Task: estimate the DFT (r2SCAN) result for orthorhombic MnTi6Ge (Pmmn).
Answer: net magnetic moment μ 0.0 μB/atom

Task: estimate the r2SCAN+rVV10 result for orthorhombic Ir2TiO7 (Pnna).
Answer: net magnetic moment μ 0.0 μB/atom

Task: estimate the DFT (r2SCAN) result for monoclinic FeNdC2 (Cc) (remark: 4f moments left out).
Answer: net magnetic moment μ 0.0 μB/atom

Q: What does r2SCAN+U+rVV10 give for triclinic NbNiF8 (P-1) (remark: the magnetic order is undecided)?
A: The net magnetic moment μ is 0.1 μB/atom.

Task: estimate the DFT (r2SCAN) result for orthorhombic IrSc2SrO6 (Pnma).
Answer: net magnetic moment μ 0.0 μB/atom

Task: estimate the DFT (r2SCAN) result for tetragonal Zr2K2Rb4Se2BrClF8 (P4mm).
Answer: net magnetic moment μ 0.0 μB/atom

Q: What does DFT (r2SCAN) give for tetragonal Fe5SiB2 (I4/mcm)?
A: The net magnetic moment μ is 1.4 μB/atom.
In experiments on Fe5SiB2 (I4/mcm), the net moment is 1.13 μB/atom (at 5 K, from the magnetisation in 5 T, on a polycrystal).

Q: What does DFT (r2SCAN) give for orthorhombic Ti4C (Pmn21)?
A: The net magnetic moment μ is 0.0 μB/atom.

Q: What does r2SCAN+rVV10 give for orthorhombic MoLa3As5 (Pcca)?
A: The net magnetic moment μ is 0.0 μB/atom.

Q: What does DFT-PBEsol give for hexagonal Ni6FeB3 (P63mc) (remark: the magnetic order is undecided)?
A: The net magnetic moment μ is 0.2 μB/atom.

Task: estimate the r2SCAN+U result for CuBe4O5 (Imma).
Answer: net magnetic moment μ 0.0 μB/atom

Task: estimate the DFT (r2SCAN) result for tetragonal Sr6Ge (P4/nmm) (remark: the magnetic order is undecided).
Answer: net magnetic moment μ 0.0 μB/atom

Q: What does r2SCAN+rVV10 give for GaS2 (C222)?
A: The net magnetic moment μ is 0.0 μB/atom.

Task: estimate the DFT (r2SCAN) result for hexagonal thulium(II) telluride (P-6m2) (remark: 4f moments left out).
Answer: net magnetic moment μ 0.4 μB/atom

Q: What does r2SCAN+rVV10 give for orthorhombic Bi2ZnZr (Pnma)?
A: The net magnetic moment μ is 0.0 μB/atom.

Q: What does r2SCAN+rVV10 give for GeMoO5 (P21/c)?
A: The net magnetic moment μ is 0.0 μB/atom.

Task: estimate the r2SCAN+D4 result for monoclinic ordered Sb2Po2Se0.5S0.5 (P2/m).
Answer: net magnetic moment μ 0.0 μB/atom

Task: estimate the DFT (r2SCAN) result for trigonal Zr3C (P3m1).
Answer: net magnetic moment μ 0.0 μB/atom

Task: estimate the DFT (r2SCAN) result for InGe3N3 (P63mc).
Answer: net magnetic moment μ 0.0 μB/atom

Q: What does DFT (r2SCAN) give for triclinic VRhInO6 (P-1) (remark: the magnetic order is undecided)?
A: The net magnetic moment μ is 0.1 μB/atom.

Task: estimate the DFT (r2SCAN) result for cubic In2K3 (P4132).
Answer: net magnetic moment μ 0.0 μB/atom

Q: What does r2SCAN+rVV10 give for triclinic Sn2HgCu2O4 (P1)?
A: The net magnetic moment μ is 0.0 μB/atom.

Q: What does r2SCAN+rVV10 give for FeTe (C2/m) (remark: the magnetic order is undecided)?
A: The net magnetic moment μ is 1.4 μB/atom.

Q: What does r2SCAN+U give for Na3CoO(CO3)2 (P1)?
A: The net magnetic moment μ is 0.0 μB/atom.